Formula & Symmetry & Case & Method & Average volume per atom [Å^3/atom] & observed \\
\hline
RbNaSn2Cl6 & R3 & - & PET-MAD-S 1.6 (machine-learned potential) & 32.8 & - \\
CaYCu4 & F-43m & - & MACE-MPA-0 (machine-learned potential) & 17.5 & - \\
antifluorite dipotassium monosulfide & - & - & mBEEF & 34.3 & volume 33.65 Å³/atom (diffraction) \\
wurtzite boron monophosphide & - & (11-20)-plane biaxial strain: +1.5% & DFT (PBEsol) & 11.8 & unstrained BP (F-43m): volume 11.77 Å³/atom (diffraction) \\